First-principles data

Crystal & Symmetry & System & experiment & Theory & Result \\
\hline
Li₆BN₃ & P6₃/m & - & - & r²SCAN & cell volume per atom 8 A^3/atom \\
NaAlS₂ & Pmc2₁ & - & - & HSEsol & enthalpy of formation -1.3 eV atom⁻¹ \\
LiCu₃Tc₂O₆ & C2/m & - & - & r²SCAN & calculated density 5.94 g/cm3; energy above the convex hull of competing phases 5 meV atom⁻¹; cohesion energy 4.88 eV atom⁻¹ \\
CaPt₃Ge & P4mm & - & - & r²SCAN & cell volume per atom 19 A^3/atom \\
HfCo3B2 & P6/mmm & no spin & HfCo3B2 (P6/mmm): volume = 10.27 Å³/atom (diffraction) & PBE & cell volume per atom 10 A^3/atom \\
Cu₃PSe₄ & Pmn2₁ & - & - & PBE & net magnetic moment μ 0.0 Bohr magnetons per atom \\
HgCdSe₂ & I4̄2d & - & - & a Pourbaix diagram (r²SCAN+rVV10, with tabulated energies of ions and oxides) & maximum Pourbaix decomposition energy at pH 13 from −0.7 to 0.7 V 0.62 eV atom⁻¹ \\
CoAl₂CrO₆ & R3 & - & - & r²SCAN+U & B_0 241 GPa \\
BiRhTe & Pca2₁ & - & - & r²SCAN & cell volume per atom 24 A^3/atom \\
LiCaSb & P6̄2m & - & - & r²SCAN & cell volume per atom 25 A^3/atom \\
RbLaAlF₇ & P2₁ & - & - & r²SCANh & theoretical band gap E_g 8.8 eV \\
MnCr2SbO8 & Imm2 & - & - & r²SCAN+U & largest site-resolved magnetic moment 2.67 Bohr magnetons; magnetic polarization J 0.00 T; energy by which FM order is favored over the best competing order -8 meV per magnetic atom \\
Sr₂Sb₂O₂Se₃ & C2/m & start: r²SCAN & Sr2Sb2O2Se3 (P21/c): optical gap = 1.72 eV (at an unstated temperature, by diffuse reflectance, on a powder) & G0W0@r²SCAN & smallest direct energy gap from single-shot GW with r²SCAN orbitals and eigenvalues 1.58 eV; r2SCAN-based G0W0 direct–fundamental gap difference 0.09 eV \\
Ca3InP3 & Pnma & - & density = 3.25 g/cm³ (orthorhombic, X-ray density) & HSEsol & theoretical E_g (direct) 1.58 eV; calculated density 3.32 g/cm3; energy above the convex hull of competing phases -9 meV atom⁻¹ \\
NiMn2TaO6 & P1 & - & - & r²SCAN & enthalpy of formation -2.2 eV atom⁻¹ \\
AlBS3 & P61 & - & - & HSEsol & theoretical band gap E_g 3.3 eV \\